Calculated properties

| Crystal | Symmetry | measured | Method | Lattice parameter a [Å] |
|---|---|---|---|---|
| Lu-Ni-Cd compound Lu4NiCd | F-43m | a = 13.219 Å (Guinier powder X-ray diffraction) | PBEsol | 12.99 |